formula  symmetry  system  theory  remark  calculated bandgap energy [eV]  observed
ordered Ga0.75Al0.25N  P3m1, No. 156  biaxially strained by +1% in the (0001) plane  HSE06@PBE  -  3.76  Ga0.75Al0.25N (alloy, amorphous): optical gap = 4.1 eV (film, from transmission cutoff near 300 nm, UV-visible transmission)
aluminum thiophosphate (AlPS4)  P-42c, No. 112  (001) plane strained biaxially by +3%, remaining dimensions unchanged  HSE06@PBE  -  3.67  -
ReMoP2Cl2  Cm, No. 8  biaxially strained by -1.5% in the (100) plane  DFT (LDA)  -  0.00  -
PbGeSi4N8  R3m  -  GFN1-xTB (tight binding)  -  1.82  -
Ga3PAs2  P3m1  +0.75% biaxial strain in the (0001) plane  GW (G0W0@PBEsol)  doubtful: the k-mesh, or the interpolation on it, may be too coarse  1.09  -
HfVO4  I-4m2  no spin  LAK  -  0.00  -
Al3Hf3C5  P63/mmc, No. 194  (10-10) plane strained biaxially by +2%, remaining dimensions unchanged  DFT-r2SCAN  -  0.00  -
ordered Ge0.75Sn0.25  P63mc, No. 186  -  PBE+D2  -  0.00  -
InYN2  P4/mmm, No. 123  at the lattice parameters of YScN2  DFT (LDA)  -  0.00  -
Mo2N  I41/amd  -  DFT-r2SCAN  -  0.00  Mo2N (phase not stated): band gap = 0 eV (a metal, no gap)
ordered Fe2Ga0.5Al0.5B2  Cmmm, No. 65  -  WC  -  0.00  -
B1 lithium hydride  -  strained +5.4% in shear between [110] and [001]  DFT-PBE  -  2.98  -
ordered ZnS0.5Se0.5  P3m1, No. 156  uniaxial strain ∥ [11-20]: +1.5%, transverse dimensions constant  WC  -  1.17  -
WTiLiO5  Amm2, No. 38  uniaxial strain ε = +1.5% along [001]  DFT-PBEsol  -  0.00  -
K2BaS2  P-3m1, No. 164  -  GW (G0W0@PBEsol)  -  4.23  -
Zn2Cd4SeTe5  Pmm2  +2.4% biaxial strain in the (010) plane, other dimensions held  PBE0@PBE  -  1.87  -
ordered Al0.5Ga1.5O3  Cm, No. 8  -  HSE06@PBE  -  4.15  Al0.5Ga1.5O3 (alloy, monoclinic beta, C2/m): band gap = 5.15 eV (film, XPS energy loss onset)
gamma-indium monoselenide  R3m, No. 160  -  PBE+D3  -  0.22  band gap = 1.32 eV (rhombohedral, indirect)
V3HfSi4  Pmm2, No. 25  biaxially strained by +2% in the (100) plane  WC  -  0.00  -
TiTaC2  Pmmn  +4.5% shear strain between [001] and [100]  DFT-r2SCAN  -  0.00  -
LaTaO4  P2/c  -  HSE06@PBE  -  5.87  -
GaAlPSb  Pmm2  +1% biaxial strain in the (010) plane  PBE0  doubtful: the step to a band edge, which was taken from another method's bands, may not hold here  1.54  -
CoNiGeSi  Pmm2  -0.75% uniaxial strain along [100]  DFT-PBEsol  -  0.00  -
B7N6P  I-4m2  +1.5% biaxial strain in the (001) plane  GFN1-xTB (tight binding)  -  2.61  -
Zr2As3PS12  Pm, No. 6  strained +0.75% in shear between [001] and [010]  DFT (LDA)  -  0.78  -
ordered Na0.5Li0.5NbO3  R3, No. 146  biaxially strained by +1% in the (0001) plane  DFT-PBE  -  3.03  -
WMoSe4  -  sheet  PBE0@PBE  -  2.73  -
SiSSe  P3m1, No. 156  -  PBE+D3(BJ)  -  0.59  -
MoSTe  P-3m1, No. 164  biaxially strained by +1.5% in the (0001) plane  DFT (LDA)  -  0.00  -
SrN2  I4/mmm  -  DFT-r2SCAN  -  0.00  -
Ruddlesden-Popper Ba2ZrO4  I4/mmm  -  GLLB-SC  -  5.92  -
TlScCs2Cl6  Fm-3m, No. 225  biaxially strained by -0.8% in the (001) plane  DFT-HSE06  -  4.47  -